Calculations on GaGeO₃ (No. 162) with HSE06 with spin-orbit coupling where it matters, over all directions yield an effective mass of electrons of 0.30 m_e.
With r2SCAN meta-GGA, we obtain for the calcium copper oxide CaCu₂O₄ (No. 88) a bulk elastic modulus of 132 GPa.
Calculations on a neutral O monovacancy in Cr(SO₄)F (No. 15) (O-rich) with r2SCAN+U yield a formation enthalpy of 3.30 eV.
Calculations on the calcium bismuth oxide CaBi₂O₄ (No. 15) with HSE06 hybrid DFT yield a volume of 18.2 Å³ per atom.
Calculations on the lithium europium copper arsenide LiEuCu₂As₂ (No. 164) with r2SCAN meta-GGA yield a largest local moment of 6.68 μB, a net magnetization of 0.00 T, an abs(P(E_F)) of 0.00 % and an energy of the lowest non-ferromagnetic order relative to the ferromagnetic state of -7 meV per magnetic atom.
Calculations on full-Heusler Co₂FeAl with r2SCAN meta-GGA yield a v_F (rms) of 8.12 10⁵ m/s, an a-axis plasma energy ħω_p of 5.74 eV, a plasma frequency for light polarized along b of 5.74 eV and a c-axis plasma frequency of 5.74 eV.
Calculations on the lanthanum niobium oxide LaNb₈O₁₄ (No. 55) with r2SCAN meta-GGA yield a Wulff shape elongation of 1.01, a flatness of the equilibrium crystal shape of 1.073, a fractional area of the dominant set of symmetry-equivalent faces on the Wulff polyhedron of 34 %, an average surface energy of the equilibrium crystal shape of 1.51 J/m^2, an energy of formation of a 5 nm nanocrystal of -2.634 eV per atom and an ECS sphericity of 0.94.
With r2SCAN+rVV10, we obtain for KMgCl3 (Pnma) a depth of the hole polaron level of 2.69 eV and a stabilisation energy of the self-trapped hole relative to the delocalised hole of 0.83 eV.
With HSE06+D3, we obtain for Cu₂SeCl (No. 122) a volume of 19.8 Å³ per atom.
Calculations on HfTaSe4 (C2/m) with rev-vdW-DF2 yield a ΔE_f of -1.04 eV per atom.
With r2SCAN meta-GGA, we obtain for interstitial Mg in HfZr2N4 (Cmcm) (remark: may include the filling of a band) a binding energy for single-Mg insertion of -0.90 eV and an intercalation voltage for one added Mg atom of -0.45 V.
Calculations on the (101) facet of copper cadmium indium sulfide CuCd₂InS₄ (No. 121) with r2SCAN+rVV10 yield a surface energy of 0.66 J/m^2.
With r2SCAN+rVV10, we obtain for the copper mercury indium sulfide Cu₂HgIn₂S₅ (No. 8) a modulus of elasticity in shear of 23 GPa and a tensile modulus of 62 GPa.
Calculations on the scandium molybdenum oxide ScMo₂O₆ (No. 136) (no spin) with r2SCAN meta-GGA yield a density of 5.45 g/cm^3, a cohesive energy E_c of 6.10 eV per atom and a DOS(E_F) of 0.286 per eV per atom.
Calculations on the Fe-Ru compound FeRu (No. 51) (no spin) with r2SCAN meta-GGA yield a ΔE_f of 0.36 eV per atom.
Calculations on InSbO₄ (No. 65) with r2SCAN meta-GGA yield a bulk elastic modulus of 186 GPa.
Calculations on Th3RuTe2 (C2/m) with r2SCAN meta-GGA yield a volume of 30.8 Å³ per atom.
Calculations on alpha-CoV2O6 (C2/m) with r2SCAN+rVV10 yield a volume of 10.7 Å³ per atom. In the lab, CoV2O6 (C2) shows a volume of 11.12 Å³/atom (diffraction).
Calculations on the calcium tantalum nitride CaTaN₂ (No. 166) (compare: mixture) with PBEsol against the same mixture relaxed again yield a ΔE vs. competing-phase mixture (PBEsol) of -46 meV atom⁻¹.
With r2SCAN+rVV10, we obtain for the gallium telluride Ga₂Te₅ (No. 87) a density of 5.85 g/cm^3, an energy relative to competing phases of -16 meV atom⁻¹ and a cohesive energy E_c of 2.92 eV per atom. When it is measured, the density is 5.85 g/cm³ (tetragonal).
Calculations on the (10-12) facet of zinc titanium nitride ZnTi₃N₂ (No. 194) with r2SCAN meta-GGA yield a vacuum work function of 3.42 eV.
Calculations on the indium bismuth arsenide In₂BiAs (No. 115) with r2SCAN+rVV10 yield a density of 6.51 g/cm^3, an energy relative to competing phases of 45 meV atom⁻¹, a cohesive energy E_c of 2.88 eV per atom and a DOS(E_F) of 0.01 per eV per atom.
With DD-r2SCANH with spin-orbit coupling, we obtain for double perovskite Ba₂LuSbO₆ a bandgap difference (lowest direct − fundamental, DD-r2SCANH) of 0.00 eV.
With r2SCAN meta-GGA, we obtain for Mn at infinite dilution in Nb₂GaC MAX phase (No. 194) a solution energy of Mn of 0.49 eV, an enthalpy of dissolution per Mn atom at saturation of 0.58 eV and a misfit volume of Mn of -0.6 Å^3.